Simulation summary

monoclinic In₂Al₃N₄Sb [Cm, no. 8] by r²SCAN → mean atomic volume 14.8 Å³/atom
hexagonal TiSTe [P6₃mc, no. 186] by rVV10 → mean atomic volume 24.0 Å³/atom
trigonal Mg₂H₂O₃ [P3̄m1, no. 164], -3% strain applied along the [112̄0] axis by vdW-DF-cx → mean atomic volume 8.5 Å³/atom
trigonal CaAl₂C₂ [P3̄m1, no. 164], biaxial ε∥ = -1.2%, (0001) plane by mBEEF → mean atomic volume 12.7 Å³/atom
hexagonal ordered Sn₀.₅Ge₀.₅ [P6₃mc, no. 186], +0.5% strain applied along the [0001] axis by PET-OMAD-S (machine-learned potential) → mean atomic volume 28.6 Å³/atom
hexagonal MoPt [P6̄m2, no. 187] by PBEsol → mean atomic volume 15.0 Å³/atom
rhombohedral Ga₂AsBi [R3m, no. 160] by LDA → mean atomic volume 26.3 Å³/atom
MgZnS2 [Pna21] by HSE06 → mean atomic volume 21.3 Å³/atom
Ga3AlNAs3 [Pmm2] by PET-OMAD-S (machine-learned potential) → mean atomic volume 19.0 Å³/atom
tetragonal AuInTe₂ [I4̄2d, no. 122] by PBEsol+D3 → mean atomic volume 32.5 Å³/atom
orthorhombic titanium orthosilicate (TiSiO₄) [Cmmm, no. 65] by r²SCAN → mean atomic volume 9.1 Å³/atom
rhombohedral cadmium cyanamide (CdCN₂) [R3̄m, no. 166] by r²SCAN → mean atomic volume 13.3 Å³/atom; vs observed: volume 13.10 Å³/atom (diffraction)
rhombohedral Ta₂WN₃ [R32, no. 155] by LDA → mean atomic volume 10.2 Å³/atom
antifluorite sodium sulfide by LDA → mean atomic volume 21.7 Å³/atom; vs observed: volume 23.39 Å³/atom (diffraction)
hexagonal Ni₂GeSb [P6̄m2, no. 187] by r²SCAN → mean atomic volume 15.4 Å³/atom
rhombohedral CsCu₂BiCl₆ [R3̄, no. 148], -2% strain applied along the [0001] axis by LDA → mean atomic volume 30.5 Å³/atom
monoclinic Ca₂Os₂Si₂C [C2/m, no. 12] by SCAN+rVV10 → mean atomic volume 17.1 Å³/atom
Hf2RuCu [Fm-3m], +0.8% uniaxial strain along [110] by HSE06 → mean atomic volume 17.1 Å³/atom
orthorhombic Al₅NAs₄ [Imm2, no. 44] by r²SCAN → mean atomic volume 19.8 Å³/atom
tetragonal MgHfAu₄Zn₂ [P4/mmm, no. 123] by LDA → mean atomic volume 16.3 Å³/atom
tetragonal Ga₂S₂Se [I4₁md, no. 109] by PBEsol → mean atomic volume 24.3 Å³/atom
15R-silicon carbide, biaxial ε∥ = +1.6%, (112̄0) plane by non-SCC DFTB (tight binding) → mean atomic volume 10.8 Å³/atom; vs observed: unstrained SiC (P3m1): volume 10.35 Å³/atom (diffraction)
monoclinic In₂GaP₂Sb [Cm, no. 8] by PBEsol → mean atomic volume 26.2 Å³/atom
Sc2FeRuIn2 [Amm2] by r²SCAN (remark: doubtful: a missing or small moment may come from starting with too little spin, or none) → mean atomic volume 17.7 Å³/atom